rigid-ion Morse (force field) run on cubic barium titanium oxide [Pm-3m], [111] axis strained uniaxially by +1.5% finished: average volume per atom = 12.9 Å³/atom [measured: unstrained BaTiO3 (Pm-3m): volume = 12.86 Å³/atom (diffraction)]
r2SCAN+rVV10 run on cubic cadmium orthostannate (remark: doubtful: it includes the strain energy of another functional's geometry) finished: ΔE relative to Imma = 99.04 meV atom⁻¹